Simulation summary

| Crystal | Space group | System | Functional | Remark | Cell volume per atom [Å3/atom] | observed |
|---|---|---|---|---|---|---|
| HfN3Zr2 | C2/m | Immm order | SevenNet-l3i5 (machine-learned potential) | - | 12.1 | - |
| AlAg | P4/nmm | - | EAM (force field) | - | 17.4 | AlAg (R-3m): volume = 17.18 Å³/atom (diffraction) |
| In4PSb3 | Pmm2 | - | PET-MAD-S 1.6 (machine-learned potential) | - | 32.4 | - |
| Nb2O8TiV | Cm | +1.5% uniaxial strain along [001] | LDA | - | 12.3 | - |
| Fe4In2NbTa | R-3m | - | PBE | - | 14.4 | - |
| CNTaZr | P4/mmm | - | PET-OMat-S (machine-learned potential) | - | 11.7 | - |
| Cl2K2P2Zn3 | Ima2 | - | PBE | - | 28.0 | - |
| CGeMoSn | Pmm2 | - | PBEsol | - | 18.8 | - |
| GeO2SiSr6 | Imm2 | - | BLYP+D3(BJ) | - | 25.1 | - |
| GeSi | P-3m1 | - | PET-OMat-S (machine-learned potential) | - | 22.0 | - |
| NaPSeTe | P3m1 | - | PBE | - | 32.3 | - |
| As4GeMg2Si | I-4 | at 10 GPa | PET-OMat-S (machine-learned potential) | - | 20.3 | - |
| W3Mo2 | Fmmm | -2.4% biaxial strain in the (100) plane | PET-OMAD-S (machine-learned potential) | - | 15.2 | - |
| Li2S4SnZn | I-42m | - | PBE | - | 21.6 | - |
| HfMo2NbW2 | Imm2 | - | PBEsol | - | 17.3 | - |
| MnNiCl2I2 | Cm | +2.4% uniaxial strain along [001] | rev-vdW-DF2 | - | 26.0 | - |
| V6GaSi | Pm-3 | -4.5% biaxial strain in the (001) plane | LAK | - | 12.9 | - |
| CNZr3 | R3c | +2% biaxial strain in the (10-10) plane | PBE | - | 15.3 | - |
| rock salt yttrium monobismuthide | - | - | PBEsol | - | 30.3 | - |
| cubic cadmium(II) telluride | F-43m | +3% biaxial strain in the (111) plane | PBEsol | - | 35.1 | unstrained CdTe (F-43m): volume = 34.01 Å³/atom (diffraction) |
| F6KMgNi | Imma | - | PBE+U | - | 14.9 | - |
| C2MoN4NbTa4 | P3m1 | - | PBE | - | 11.0 | - |
| AlGa2InO6 | R3 | R3 order with 100% unlike pairs | MACE-MPA-0 (machine-learned potential) | - | 10.4 | - |
| alpha-quartz-type carbon dioxide | - | - | PBEsol | - | 7.2 | CO2 (Pa-3): volume = 14.82 Å³/atom (150 K, diffraction) |
| FeK6O4 | P6_3mc | - | PBE+U | - | 21.5 | - |
| S3Sb4Se3 | Pm | -1.2% biaxial strain in the (001) plane | PET-OMAD-S+D3(BJ) (machine-learned potential) | - | 22.8 | - |
| HgY | Pm-3m | +1% biaxial strain in the (001) plane | PBEsol | - | 24.8 | unstrained HgY (Pm-3m): volume = 24.96 Å³/atom (diffraction) |
| MoPt2Si3 | Pmc2_1 | -0.5% uniaxial strain along [001] | PET-OMAD-S (machine-learned potential) | - | 14.5 | unstrained MoPt2Si3 (Pmc21): volume = 14.57 Å³/atom (293 K, diffraction) |
| Heusler MnNi2Sb | Fm-3m | - | PBEsol | - | 13.3 | volume = 13.50 Å³/atom (diffraction) |
| W4Se5Te3 | Cm | - | PBE+D3(BJ) | - | 21.5 | - |
| SSbTe2Y2 | P-3m1 | - | SevenNet-0 (machine-learned potential) | doubtful: it relaxed to a cell whose proportions differ from the given one's by over 8% | 27.5 | - |
| body-centered cubic wolfram | - | - | LDA | - | 15.4 | volume = 15.85 Å³/atom (diffraction) |